Computed values

LaScO3 (R-3c) by r²SCAN+U => cell volume per atom 13.3 Å^3/atom [measured: LaScO3 (Pnma): volume = 13.31 Å³/atom (diffraction)]
rhombohedral AlPSZn (R3m) by r²SCANh => cell volume per atom 20.0 Å^3/atom
tetragonal BaN4PaRe (P4/nmm) by r²SCAN+rVV10 => cell volume per atom 14.4 Å^3/atom
triclinic AuO36Ta11Y4 (P-1) by r²SCANh => cell volume per atom 12.2 Å^3/atom
Rb2TeS (R3m) by r²SCAN+rVV10 => cell volume per atom 39.1 Å^3/atom
tetragonal Ge2La2PdRu (P-4m2) by r2SCAN => cell volume per atom 22.1 Å^3/atom
triclinic Co4Cr2O16Sc3V3 (P1) by r2SCAN => cell volume per atom 10.9 Å^3/atom
monoclinic CsPt8Si8 (C2/m) by r2SCAN => cell volume per atom 19.2 Å^3/atom
tetragonal Cu2K4STe2 (I-42m) by r2SCAN => cell volume per atom 31.2 Å^3/atom
monoclinic BiO6ScSr2 (P2_1/c) by HSE06 => cell volume per atom 13.7 Å^3/atom
tetragonal BaKNiO6U (P4/nmm) by r2SCAN => cell volume per atom 13.7 Å^3/atom
monoclinic MnS7Y4 (Cm) by r²SCAN+rVV10 => cell volume per atom 21.8 Å^3/atom
trigonal Ba4Cu3Te3 (P-3m1) by r2SCAN => cell volume per atom 35.5 Å^3/atom
Sc2V2O7 (Fd-3m) by r²SCAN+U => cell volume per atom 10.3 Å^3/atom
Na3LiSi3B9 (R-3m) by r2SCAN => cell volume per atom 12.7 Å^3/atom
trigonal Au2B4NbTi2 (P-3m1) by PBEsol => cell volume per atom 11.6 Å^3/atom
triclinic NiO3V (P-1) by r2SCAN => cell volume per atom 9.7 Å^3/atom
orthorhombic potassium metaaluminate (Pna2_1) by r2SCAN => cell volume per atom 14.5 Å^3/atom [measured: KAlO2 (Pbca): volume = 14.35 Å³/atom (diffraction)]
Ni2MnGa (Fm-3m) by PBEsol => cell volume per atom 11.6 Å^3/atom
tetragonal Hg6Na2RbY3 (P4/nmm) by r²SCAN+rVV10 => cell volume per atom 25.7 Å^3/atom
tetragonal La2NSb (P4/nmm) by r2SCAN => cell volume per atom 27.2 Å^3/atom
trigonal C16Ga5SnTa22Tl (P3m1) by r2SCAN => cell volume per atom 13.2 Å^3/atom
triclinic ordered PbMg0.5Zn3.5SnO4 (P1) by r²SCAN+rVV10 => cell volume per atom 15.3 Å^3/atom
trigonal N12Zr11 (P-3m1) by PBEsol => cell volume per atom 11.9 Å^3/atom
Ca3InAs3 (Pnma) by r²SCAN+rVV10 => cell volume per atom 25.6 Å^3/atom
hexagonal La3Mg3Ni2Zn (P-62m) by PBEsol => cell volume per atom 22.2 Å^3/atom
monoclinic HfS4Si (C2/m) by r2SCAN => cell volume per atom 23.9 Å^3/atom
Li11CuZr4Nb4Te8O48 (P1) by r²SCANh => cell volume per atom 11.0 Å^3/atom
tetragonal CuPt5 (I4/mmm) by r2SCAN => cell volume per atom 14.7 Å^3/atom
olivine-type GeMg2S4 by r2SCAN => cell volume per atom 20.6 Å^3/atom
hexagonal InN6Re3 (P6_3/mcm) by r2SCAN => cell volume per atom 11.8 Å^3/atom
monoclinic C3Se6Zr8 (P2_1/m) by r2SCAN => cell volume per atom 18.5 Å^3/atom